Simulation summary

According to DFT-HSE06, rhombohedral YScInAlO6 in R3, No. 146 (uniaxial [1-100] strain of -1.5%) has a calculated direct band gap of 5.500 eV.

At the rev-vdW-DF2 level, monoclinic AlB5As6 in Pm, No. 6 shows a calculated VBM–CBM gap of 0.55 eV.

According to DFT-PBEsol, MgCd2ZnS4 in P3m1 (P3m1 order with 40% unlike pairs) has a V/N of 22.7 Å³ per atom.

At the DFT-PBEsol level, orthorhombic strontium titanate in Amm2, No. 38 (uniaxial [100] strain of +0.8%) shows a lattice parameter along the a axis of 3.924 Å, a b lattice parameter of 5.502 Å, a unit cell dimension c of 5.505 Å, a density of 5.128 g/cm³, an avg. NN distance rNN of 2.079 Å and a mean transverse normal strain of -0.217 %. Experiment gives unstrained SrTiO3 (cubic, Pm-3m) a density of 5.116 g/cm³ (single crystal, 293 K).

At the DFT-PBEsol level, monoclinic FeCoPtNi in Pm, No. 6 shows an E_f of -0.05 eV/atom.

At the rev-vdW-DF2 level, trigonal tellurium (uniaxial [0001] strain of +1.2%) shows a softest optical mode frequency at q = 0 (negative if unstable) of 77.49 cm^-1.

At the DFT-PBEsol level, monoclinic HfSnGe4Si2O16 in C2/m, No. 12 (+4.5% [001]/[010] shear strain) shows an avg. NN distance rNN of 1.859 Å, a minimum first-shell distance around Si of 1.781 Å and a longest Si bond length in the first coordination shell of 1.857 Å.

At the DFT-PBEsol level, tetragonal yttrium orthoaluminate in I4/mcm, No. 140 shows a total (electronic + ionic) dielectric constant of 29.0. In the lab, YAlO3 (Pnma) shows a static permittivity of 16 (300 K, at 10 GHz).

At the vdW-DF2 level, trigonal Cd3SeTe2 in P3m1, No. 156 (uniaxial [0001] strain of -3.6%) (remark: doubtful: the gap is so narrow that the bands may be crossed or inverted) shows a calculated direct band gap of 0.115 eV.

At the PBE0@PBE level, tetragonal SrPbZr2O6 in I-42m, No. 121 (uniaxial [100] strain of +2%) shows a calculated VBM–CBM gap of 5.43 eV.

At the PET-MAD-S 1.6 (machine-learned potential) level, triclinic ordered NbAs0.25P0.75 in P1, No. 1 shows an E_f of -1.02 eV/atom.

According to DFT-PBEsol, rhombohedral InBN2 in R3m, No. 160 (under 5 GPa) has a calculated direct band gap of 0.855 eV.

According to r2SCAN+D3(BJ), BiI in Fm-3m has an E_f of 0.15 eV/atom. When BiI (C2/m) is measured, the formation enthalpy is -13.33 kcal/mol, or -0.289 eV/atom (298 K).

At the DFT-PBEsol level, trigonal LaBiGa2O6 in P-3m1, No. 164 shows an E_f of -2.10 eV/atom.

At the r2SCAN+rVV10 level, cubic lead in Fm-3m, No. 225 shows a calculated VBM–CBM gap of 0.00 eV. Experimentally, it has a band gap of 0 eV (a metal, no gap).

According to PET-MAD-S 1.6 (machine-learned potential), tetragonal La2PdCuSb4 in P-4m2, No. 115 has a V/N of 25.3 Å³ per atom.

According to SCAN, CuPt-ordered GaSb0.5As0.5 in R3m, No. 160 has a V/N of 25.7 Å³ per atom.

According to Stillinger-Weber (force field), rhombohedral ordered Cd0.5Zn0.5Se in R3m, No. 160 has a V/N of 25.1 Å³ per atom.

According to DFT-PBEsol, rhombohedral CrTiSiN in R3m, No. 160 (+2% isotropic strain within the (0001) plane) has a total magnetic moment per atom of 0.22 μB/atom.

At the DFT-PBEsol level, trigonal CuCdGaO3 in P3m1, No. 156 (under 4 GPa) (remark: doubtful: the average over energy may be far from the value at the Fermi level itself, and can even change the other way) shows an electronic density of states near the Fermi level (within about 0.2 eV) of 0.572 states/eV per atom.

According to DFT-PBEsol, trigonal ordered Si0.5Ge0.5 in P-3m1, No. 164 has a C44 of 43.18 GPa.

At the PET-OMat-S (machine-learned potential) level, rhombohedral Zr3Si3N8 in R-3m, No. 166 shows a softest optical mode frequency at q = 0 (negative if unstable) of 120.3 cm^-1.

At the DFT (LDA) level, NiAs-type molybdenum mononitride in P6_3/mmc, No. 194 (-2.25% isotropic strain within the (11-20) plane) shows an electronic density of states near the Fermi level (within about 0.2 eV) of 0.455 states/eV per atom and an avg. Fermi velocity vF of 6.983 10⁵ m/s.

According to rev-vdW-DF2, hexagonal WVSe2Te2 in P-6m2, No. 187 has a V/N of 22.7 Å³ per atom.